Compound, Space group, System, measured, Method, Remark, Result
SnTiCd2O6, P2_1/c, -, -, HSEsol, -, magnetization M 0.00 μ_B/atom
ordered Ga0.5Al0.5I2, P2_12_12_1, -, -, r²SCAN, -, D_calc 3.81 g/cm3; cohesive energy 2.56 eV per atom
CdGeAsP, I2_12_12_1, temperature: 300, -, Boltzmann equation in the hybrid HSE06, -, orientationally averaged κ_ph at T = 300 K from the BTE with HSE06 force constants 9.31 W/(m K); HSE06 Boltzmann-transport lattice thermal conductivity κ_l along the poorest-conducting direction at 300 K 8.80 W/(m K); κ_L anisotropy (max/min) at 300 K from the HSE06 phonon BTE 1.10; average fractional linewidth Γ/ω at T = 300 K from the HSE06 phonon BTE 0.96 %; off-diagonal fraction κ_OD/κ_L at 300 K from phonon Boltzmann transport at the HSE06 level 0.63 %
Al3ZnGeN5, P1, -, -, r²SCAN, -, D_calc 4.45 g/cm3; energy relative to competing phases 5 meV per atom; cohesive energy 5.11 eV per atom
Co3Mn, P4/mmm, -, "Co0.75Mn0.25 (alloy, Fm-3m): saturation moment per atom 0.5 μB (magnetisation)", r²SCAN, -, magnetization M 2.29 μ_B/atom
CuRhLiSb, P4/nmm, (112) surface, -, PBEsol, -, surface energy 0.92 J m-2
GeSi2O6, P4_32_12, (113) surface, -, r²SCAN, perhaps lowered by a distortion, surface energy 1.72 J m-2
cubic SrTiO3, Pm-3m, (100) surface, -, r²SCAN, -, surface energy 1.19 J m-2
BeNi4Si, P4/mmm, -, -, "r2SCAN, harmonic", -, "lowest zone-centre optical mode frequency calculated with r2SCAN (negative if imaginary) 128 1/cm; frequency of the top phonon branch at Γ at the r2SCAN level, ignoring LO-TO splitting 536 1/cm; min. cell-doubling phonon freq. (r2SCAN, imaginary as negative) 55 1/cm; largest-magnitude imaginary frequency in the r2SCAN phonon spectrum (shown as negative, 0 if none) 0 1/cm; r²SCAN maximum phonon frequency ω_max 547 1/cm; r2SCAN phonon frequency averaged over all modes 271 1/cm"
LaAuO2, R-3m, (01-12) surface, -, r²SCAN, -, surface energy 0.57 J m-2
InBiGe2Te6, R3, temperature: 300, -, Boltzmann equation in r2SCAN+rVV10, -, "κ_l,avg (300 K, phonon BTE, r2SCAN) 1.53 W/(m K); smallest principal value of the lattice thermal conductivity tensor at 300 K from the Boltzmann transport equation with r²SCAN 0.62 W/(m K); max-to-min anisotropy ratio of the phonon thermal conductivity at 300 K from r²SCAN BTE calculations 3.22; mean phonon Γ/ω at 300 K (r2SCAN BTE) 2.34 %; proportion of κ_L due to wave-like phonon tunnelling at 300 K (Boltzmann equation, r2SCAN) 5.85 %"
AuCs2PO4, C2/m, -, -, r²SCAN, -, ion-clamped dielectric constant 2.59; frequency of the lowest-lying optic mode at the zone centre -47 1/cm; frequency of the highest optical mode at the Γ point (LO–TO splitting included) 1150 1/cm